Calculated properties

When ZnSiN₂ (No. 122) (biaxial ε_∥ = +0.5%, (001) plane) is calculated with DFT (r2SCAN), the V/N is 10 Å3/atom.
When Sr2SnO4 (Cmce) (at 2.5 GPa) is calculated with r²SCAN+D3(BJ), the V/N is 14 Å3/atom.
When La3ScO6 (R-3) is calculated with hybrid DFT (HSE06), the V/N is 16 Å3/atom.
When A15 AuTa₃ (biaxial ε_∥ = -0.5%, (001) plane) is calculated with DFT (r2SCAN), the V/N is 18 Å3/atom. Experimentally, unstrained AuTa3 (Pm-3n) has a volume of 17.78 Å³/atom (diffraction).
We ran PBE0-1/3+SOC on CsAuF6 (R-3m) and found that its V/N is 20 Å3/atom.
When CuPt₄ (No. 139) is calculated with DFT (r2SCAN), the V/N is 15 Å3/atom.
When Tl2PBi (I-42d) is calculated with DFT (PBEsol), the V/N is 33 Å3/atom.
When WNbTa₄ (No. 12) (biaxial ε_∥ = +1.6%, (010) plane) is calculated with rev-vdW-DF2, the V/N is 18 Å3/atom.
We ran DFT (r2SCAN) on Sn₂Ge₅C (No. 35) (biaxial ε_∥ = +0.8%, (100) plane) and found that its V/N is 23 Å3/atom.
We ran CHGNet 0.3.0 (machine-learned potential) on Co₂LaB₂ (No. 139) (at 3 GPa) and found that its V/N is 13 Å3/atom.
When BaAgIn2Ge (Imm2) is calculated with DFT (r2SCAN) (remark: doubtful: it relaxed to a cell whose proportions differ from the given one's by over 8%), the V/N is 26 Å3/atom.
We ran rVV10 on ordered BiSbSTe₀.₅Se₁.₅ (No. 8) and found that its V/N is 29 Å3/atom.